First-principles data

| crystal | space group | system | functional | remark | result | measured |
|---|---|---|---|---|---|---|
| C11b Hf2Cu | - | - | GGA-PBEsol | - | density of electronic states g(E) within roughly 0.4 eV on either side of the Fermi level 0.569 states/eV per atom | - |
| NbW2S4Se2 | Cm, #8 | two-dimensional (2D) nanosheet, thickness 1 layer | r2SCAN+rVV10+SOC | - | ΔEf -0.88 eV/atom | - |
| TaTi3Si4 | Pmmm, #47 | Sb-for-Si substitution (site 2 of 2), 1/16 substitution | GGA-PBE | - | density of electronic states g(E) within roughly 0.4 eV on either side of the Fermi level 0.589 states/eV per atom | - |
| TiMo7 | Cmmm, #65 | - | GGA-PBEsol | - | ΔEf -0.10 eV/atom | - |
| sphalerite-type CdTe | - | (110) slab, t_film = 9.3 Å | HSE06@PBE | - | computed direct band gap 2.038 eV | bulk CdTe (F-43m): band gap 1.45 eV (bulk) |
| Al9In3S14 | Pm | - | GGA-PBEsol | doubtful: the cell and its end members may not have kept one structure | formation energy referenced to the P21/m phases of In6S7 and Al6S7 -12.21 meV atom⁻¹ | - |
| TlAlPAs | P3m1 | (11-20) surface, 6.2 Å film | optB86b-vdW | doubtful: it includes the strain energy of another functional's geometry | surface energy σ 0.58 J/m² | - |
| WMoS4 | P-6m2 | V substituting for Mo, 11.1% V | PBE+D3(BJ) | - | cell parameter a 3.154 Å; length of lattice vector c 12.00 Å; mean dopant-site bond length (CN = 6) 2.344 Å; lattice volume change on a per-atom basis -0.659 % | - |
| InGa2As3 | Cmc21, #36 | - | PET-OMAD-S (machine-learned potential) | - | ΔEf -0.25 eV/atom | - |
| VMoGe4 | P21/m, #11 | (100) slab, t_film = 12.6 Å | GGA-PBEsol | - | vacuum work function 4.76 eV | - |
| B3 ZnO | - | (110) slab, t_film = 8.2 Å | Tersoff (force field) | - | surface energy σ 0.65 J/m² | - |
| α-TeO2 | - | - | B3LYP | - | computed largest spacing between adjacent energy levels near the Fermi level 4.342 eV; computed electronic gap between occupied and empty levels 4.342 eV | optical gap 3.69 eV (from a Tauc plot for an indirect gap, at room temperature, by diffuse reflectance, on a powder) |
| InSb | - | (110) thin film, ca. 12 Å thick, outermost antimony exchanged for bismuth | PBE+D3(BJ) | - | ionization energy 3.98 eV | - |
| AgCu | C2/m, #12 | (001) slab, t_film = 8.6 Å | r²SCAN | - | surface energy σ 1.18 J/m² | - |
| Si-I | - | (001) slab, film thickness: 6.8 Å, termination: H | WC | - | EA 3.69 eV | - |
| BaSrCeSnO6 | Pmmm, #47 | - | GGA-PBEsol | - | ΔEf -2.71 eV/atom | - |